BeP2O6 (C2221): calculated and measured properties

Volume
- calculated, r²SCAN: 12.67 Å³/atom
- experiment: 12.13 Å³/atom (diffraction)